DFT results

SnGe6Pb (space group R3m) was studied in HSE, where its calculated band gap equals 0.0 eV.
Experiment gives MgTe (wurtzite, P63mc) at ambient pressure a = 4.52, c = 7.33 Å and a density of 3.86 g/cm³ (calculated (X-ray) density). wurtzite magnesium telluride (P = 1 GPa) was studied in r²SCAN, where its lattice constant a equals 4.535 Å, its c lattice constant equals 7.389 Å, its theoretical density equals 3.834 g cm⁻³, its average nearest-neighbor distance equals 2.774 Å, its minimum distance from Te to its nearest neighbors equals 2.774 Å and its first-shell Te bond distance (max.) equals 2.779 Å.
Within r²SCAN, cubic AuAgIn (space group F-43m, No. 216) (remark: without LO-TO splitting) is found to have an ω_max(Γ) of 135 cm^-1.
Within GGA-PBEsol, hexagonal Ti6CuSn2 (space group P-62m, No. 189) is found to have a volume of 17 Å^3/atom.
Within HSE, trigonal Ge2As2Te5 (space group P-3m1, No. 164) is found to have a calculated band gap of 0.5 eV.
tetragonal Mg2Hf3Cu (space group P4/mmm, No. 123) was studied in HSE, where its calculated band gap equals 0.0 eV.
Sc4GaC2Sb (space group P-6m2) was studied in MACE-MPA-0 (machine-learned potential), where its bulk elastic modulus equals 84 GPa.
Experiment gives unstrained Pd (Fm-3m) a = 3.891 Å and a density of 12 g/cm³ (near STP). fcc palladium (under biaxial strain of +0.75% in the (111) plane) was studied in r²SCAN, where its lattice constant a equals 3.918 Å, its theoretical density equals 11.76 g cm⁻³, its average nearest-neighbor distance equals 2.756 Å, its minimum distance from Pd to its nearest neighbors equals 2.756 Å, its first-shell Pd bond distance (max.) equals 2.784 Å and its out-of-plane strain normal to (111) equals -0.789 %.
Within HSEsol, rhombohedral GaAlB3N5 (space group R3m, No. 160) (under biaxial strain of +0.75% in the (0001) plane) is found to have a volume of 8 Å^3/atom.
orthorhombic In2SiGeO7 (space group Imma, No. 74) was studied in MACE-MPA-0 (machine-learned potential) (remark: doubtful: the cell and its end members may not have kept one structure), where its In2Si2O7–In2Ge2O7 mixing energy (Fd-3m endmembers as reference) equals -3.127 meV atom⁻¹.
tetragonal Ca2MgNSb (space group P4/mmm, No. 123) was studied in WC (remark: without LO-TO splitting), where its ω_max(Γ) equals 448 cm^-1.
trigonal Sn2Ge9Si (space group P3m1, No. 156) was studied in HISS, where its volume equals 24 Å^3/atom.